Crystal; Space group; Functional; Average volume per atom [Å3/atom]; lab value
VMoN₂; #164; DFT-PBE; 9.4; -
M-type LuTaO4; C2/c; SevenNet-0 (machine-learned potential); 12.0; LuTaO4 (P2/c): volume 11.92 Å³/atom (diffraction)